DFT results

In the lab, unstrained Fe0.3333Co0.3333Ni0.3333 (alloy, Fm-3m) shows a saturation moment per atom of 1.7 μB (5 K, SQUID magnetometry). We ran PBEsol on FeCoNi in P3m1 (+2% uniaxial deformation along [0001], cell otherwise fixed) and found that its net magnetization is 1.57 Bohr magnetons per atom.
When CdMnTe₂ in Cmmm is calculated with PBE, the net magnetization is 0.00 Bohr magnetons per atom.
We ran PBE+U on CsMoMn₃O₉ in P-6c2 and found that its net magnetization is 0.71 Bohr magnetons per atom.
We ran PBE on CoCu in P-3m1 and found that its net magnetization is 0.80 Bohr magnetons per atom.
We ran PBE+U on GdNi₈P₅ in Pmmn and found that its net magnetization is 0.51 Bohr magnetons per atom.
We ran MS2 on RhCo in P-6m2 (+2% biaxial strain in (0001), no Poisson relaxation) and found that its net magnetization is 1.38 Bohr magnetons per atom.
We ran LDA on VWSSe₃ in P3m1 and found that its net magnetization is 0.11 Bohr magnetons per atom.
We ran PBEsol on Tl₂MnCoBr₆ in P-3m1 (+2.25% (0001) biaxial strain) and found that its net magnetization is 0.80 Bohr magnetons per atom.
We ran PBE+U on Rb₃PtVO₄ in Cmcm and found that its net magnetization is 0.00 Bohr magnetons per atom.
We ran PBEsol on Fe2RhPt3Ni2 in Cmmm and found that its net magnetization is 1.19 Bohr magnetons per atom.
We ran PBE+U on Ca₂VFeO₅ in Cc and found that its net magnetization is 0.00 Bohr magnetons per atom.
We ran PBE on LiFeF4 in I41/amd (remark: not the ground state) and found that its net magnetization is 0.83 Bohr magnetons per atom.
We ran r2SCAN on Ba₂PdNiF₉ in P2₁ and found that its net magnetization is 0.00 Bohr magnetons per atom.
We ran r2SCAN on MnBi₂F₁₂ in I-42d and found that its net magnetization is 0.33 Bohr magnetons per atom.
When TbAg2Ga in Fm-3m (-2.4% uniaxial strain along [001]) is calculated with PBEsol, the net magnetization is 1.49 Bohr magnetons per atom.
We ran HSE06 on CsMnCl3 in R-3m (remark: not the ground state) and found that its net magnetization is 1.00 Bohr magnetons per atom.
We ran r2SCAN on delafossite CuCrO₂ (remark: not the ground state) and found that its net magnetization is 0.75 Bohr magnetons per atom.
Measurements on Fe0.25Co0.25Ni0.25Pd0.25 (alloy, Fm-3m) find a saturation moment per atom of 1.458 μB (50 K, isothermal magnetization curve). When FeCoPdNi in Pmmm is calculated with revPBE, the net magnetization is 1.39 Bohr magnetons per atom.
We ran PBEsol on CoPt2Cu in R-3m (remark: doubtful) and found that its net magnetization is 0.55 Bohr magnetons per atom.
In experiments on FePd3 (Pm-3m), the saturation moment per atom is 1.147 μB (experimental moment per unit cell). When L12 FePd₃ is calculated with PBEsol, the net magnetization is 1.08 Bohr magnetons per atom.
When GaMn in Pm-3m is calculated with PBE (remark: not the ground state), the net magnetization is 0.00 Bohr magnetons per atom.
We ran PBE on WMoCo2Al4 in Pmm2 (+1% biaxial strain in the (001) plane) (remark: not the ground state) and found that its net magnetization is 0.16 Bohr magnetons per atom.
When PtMn in P4/mmm (+3% uniaxial strain along [001]) is calculated with r2SCAN, the net magnetization is 0.00 Bohr magnetons per atom.
We ran PBEsol on NaKNiF₄ in I4mm (-2.4% (001) biaxial strain) and found that its net magnetization is 0.29 Bohr magnetons per atom.
When Mn₂NiAgAl₄ in Pmmm is calculated with LDA, the net magnetization is 0.54 Bohr magnetons per atom.
When WMn in Cmmm (+1.12% shear strain between [100] and [001]) is calculated with LDA, the net magnetization is 0.57 Bohr magnetons per atom.
We ran rev-vdW-DF2 on SbMnSe3 in C2/m and found that its net magnetization is 0.00 Bohr magnetons per atom.
We ran PBE on CoPtPdNi in Cmmm (+1.5% uniaxial deformation along [001], cell otherwise fixed) and found that its net magnetization is 0.80 Bohr magnetons per atom.
We ran LDA on Fe₃Co₂ in Fmmm (+2.25% (001) biaxial strain) and found that its net magnetization is 2.14 Bohr magnetons per atom.
We ran PBE on Co₂NiCu in Pmm2 (-3.6% biaxial strain in (001), no Poisson relaxation) and found that its net magnetization is 0.92 Bohr magnetons per atom.
As measured, Ni3Fe (Cu3Au type, Pm-3m) has a saturation moment per atom of 1.2 μB (0 K, ordered state). When Ni₃Fe in P-6m2 is calculated with SCAN, the net magnetization is 1.27 Bohr magnetons per atom.
We ran PBE on Ba2TiMnSb4 in I-4m2 (+0.75% shear strain between [110] and [001]) (remark: doubtful) and found that its net magnetization is 0.38 Bohr magnetons per atom.